Formula & Space group & System & expt. & Method & Mean atomic volume [Å^3/atom] \\
\hline
quartz-type GeO$_2$ & - & (10$\bar{1}$0)-plane biaxial strain: -1% & unstrained GeO2 (P3121): volume = 13.54 Å³/atom (298 K, diffraction) & rigid-ion Morse (force field) & 16.3 \\
monoclinic Ir$_3$O$_8$W & C2/m & - & - & PET-MAD-S 1.6 (machine-learned potential) & 10.9 \\
cubic TaZn$_2$ & Fd$\bar{3}$m & - & - & DFT (r2SCAN) & 14.5 \\
orthorhombic Se$_5$Ta$_2$ & Cmmm & - & - & DFT (PBE) & 28.7 \\
Y2FeAlO6 & Fm-3m & at 5 GPa & - & DFT (PBE) & 10.1 \\
trigonal S$_2$W & P$\bar{3}$m1 & at a pressure of 3 GPa & S2W (R3m) at ambient pressure: volume = 17.74 Å³/atom (diffraction) & vdW-DF & 18.6 \\
Heusler GeLiPd$_2$ & Fm$\bar{3}$m & - & - & PET-MAD-S 1.6 (machine-learned potential) & 13.7 \\
ReW$_{3}$S$_{6}$Se$_{2}$ & P3m1, #156 & - & - & PBE+D3(BJ) & 17.8 \\
HfSeN2S & I-4m2 & - & - & DFT (PBEsol) & 15.4 \\
tetragonal AsGaPd$_5$ & P4/mmm & uniaxial strain ∥ [110]: +0.5% & - & DFT (PBEsol) & 15.1 \\
3R-MoS$_2$ & R3m & - & volume = 17.73 Å³/atom (diffraction) & optB88-vdW & 18.1 \\
VBr3 & R-3 & - & - & DFT (LDA) & 24.6 \\
hexagonal MoTaTe$_4$ & P$\bar{6}$m2 & - & - & rev-vdW-DF2 & 26.1 \\
rhombohedral HgSeTeZn & R3m & - & - & DFT (PBE) & 30.1 \\
TiNb4CN4 & C2/m & +3% uniaxial strain along [100] & - & DFT (LDA) & 10.4 \\
trigonal HgMgSe$_2$ & P3m1 & - & - & DFT (LDA) & 27.4 \\
hexagonal Au$_2$CuSn$_3$ & P6$_3$/mcm & - & - & DFT (PBE) & 22.7 \\
rhombohedral NZr$_3$ & R$\bar{3}$c & - & - & DFT (r2SCAN) & 18.2 \\
tetragonal CaO$_6$Ru$_2$Sr & I$\bar{4}$2m & (001)-plane biaxial strain: +2.4% & - & DFT (PBE) & 12.1 \\
orthorhombic Au$_2$GeS$_3$ & Fdd2 & - & - & DFT (PBEsol) & 21.5 \\
spinel Al$_2$CdO$_4$ & Fd$\bar{3}$m & - & - & DFT (r2SCAN) & 10.5 \\
rhombohedral GaSbSe$_3$ & R3m & at a pressure of 8 GPa & - & DFT (r2SCAN) & 20.9 \\
tetragonal Cr$_2$OSe & P$\bar{4}$m2 & spin-unpolarized & - & DFT (LDA) & 13.5 \\
alpha-PbF2 & Pnma & - & volume = 15.91 Å³/atom (diffraction) & SevenNet-l3i5 (machine-learned potential) & 16.9 \\
rhombohedral SeSn$_5$Te$_4$ & R$\bar{3}$m & (0001)-plane biaxial strain: +0.5% & - & DFT (PBEsol) & 30.2 \\
CrTiHfN3 & P3m1 & - & - & SevenNet-l3i5 (machine-learned potential) & 10.0 \\
tetragonal AgHf$_2$ & I4/mmm & - & - & MACE-MPA-0 (machine-learned potential) & 20.6 \\
orthorhombic CoCu & Pmm2 & (001)-plane biaxial strain: -1.5% & - & DFT (PBEsol) & 10.8 \\
NiPd & P-6m2 & - & - & MACE-MPA-0 (machine-learned potential) & 13.4 \\
rhombohedral CNTiV & R3m & uniaxial strain ∥ [1$\bar{1}$00]: +1% & - & PET-OMat-S (machine-learned potential) & 9.5 \\
monoclinic Nb$_2$O$_5$ & P2$_1$/m & - & Nb2O5 (C2/c): volume = 11.91 Å³/atom (diffraction) & PBE+D3(BJ) & 12.8 \\
trigonal CGeSi & P3m1 & - & - & GFN1-xTB (tight binding) & 15.4 \\